In the lab, C26H10N4 (P-1) at ambient pressure shows a volume of 12.45 Å³/atom (100 K, diffraction). With PET-OMat-S+D3(BJ) (machine-learned potential), we obtain for C26H10N4 (P-1) (at 4 GPa) a mean atomic volume of 9.0 A^3/atom.
Calculations on Y3HfO (Pm-3m) with LAK yield a mean atomic volume of 23.6 A^3/atom.
Calculations on Cs2TeCl4Br2 (I4/mmm) with vdW-DF-cx yield a mean atomic volume of 33.3 A^3/atom.
With PET-MAD-S 1.6 (machine-learned potential), we obtain for Mg4Hf4Cu3AgCd4 (P-43m) a mean atomic volume of 18.3 A^3/atom.
With rVV10, we obtain for ZrMo2Se4Te2 (Cm) (+3% biaxial strain in the (010) plane) a mean atomic volume of 25.6 A^3/atom.
Calculations on La3Pd2Ge2 (Immm) with HSE06 yield a mean atomic volume of 25.5 A^3/atom.
Calculations on Mn2Fe3Pt2Co (Pmm2) with HSE06 yield a mean atomic volume of 14.0 A^3/atom.
With SevenNet-l3i5 (machine-learned potential), we obtain for ScTaCoSi2 (C2/m) a mean atomic volume of 15.0 A^3/atom.
Calculations on AlB4N5 (I-4) (+1.5% uniaxial strain along [001]) with GFN1-xTB (tight binding) yield a mean atomic volume of 6.9 A^3/atom.
Calculations on ordered HfTe0.25Se0.75 (C2) (+1.6% biaxial strain in the (010) plane) with PET-OMAD-S (machine-learned potential) yield a mean atomic volume of 20.3 A^3/atom.
Experimentally, ZrCr2 (Fd-3m) has a volume of 15.65 Å³/atom (diffraction). With WC, we obtain for C15 ZrCr2 a mean atomic volume of 14.7 A^3/atom.
Calculations on VMnIrNi (Pmmm) with PBEsol (remark: doubtful) yield a mean atomic volume of 12.0 A^3/atom.
Calculations on Sr4AgCu3 (Pmm2) with r2SCAN yield a mean atomic volume of 29.2 A^3/atom.
With PBEsol, we obtain for SrAg2SnS3Se (P1) a mean atomic volume of 23.8 A^3/atom.
With HSE06, we obtain for RbSeO2F (P21/m) (-0.8% biaxial strain in the (001) plane) a mean atomic volume of 21.1 A^3/atom.
With PET-MAD-S 1.6+D3(BJ) (machine-learned potential), we obtain for PbH3F2NOS (P-1) (at 0.5 GPa) a mean atomic volume of 13.7 A^3/atom.
Calculations on ordered Cd0.5Hg0.5S0.5Se0.5 (P3m1) with TPSS yield a mean atomic volume of 28.4 A^3/atom.
Calculations on ordered Cd0.2Mg0.4Zn0.4Se0.2Te0.8 (Cm) with r2SCAN yield a mean atomic volume of 30.5 A^3/atom.
Calculations on TiPtAu7 (Imm2) with r2SCAN yield a mean atomic volume of 17.2 A^3/atom.
Calculations on Cs2Ca2H2Cl3F (C2/m) with SevenNet-0+D3(BJ) (machine-learned potential) yield a mean atomic volume of 25.4 A^3/atom.
Calculations on Ca5Ga2As4 (Cmce) with r2SCAN yield a mean atomic volume of 29.4 A^3/atom.
Calculations on rhombohedral Ba2BiTaO6 with r2SCAN yield a mean atomic volume of 15.8 A^3/atom.
Calculations on RuIn2 (Fddd) with MACE-MPA-0 (machine-learned potential) yield a mean atomic volume of 18.6 A^3/atom.
Calculations on ScTi2CrO6 (R3) with r2SCAN (remark: doubtful) yield a mean atomic volume of 10.6 A^3/atom.